Simulation summary

In experiments on AuGeSc (P63mc), the volume is 18.34 Å³/atom (diffraction). Within r²SCAN, AuGeSc (No. 62) is found to have a volume of 18 Å³ per atom.

Within r2SCAN+rVV10, CaPb3Br8 (R-3m) is found to have a mean electron effective mass of 0.65 electron masses.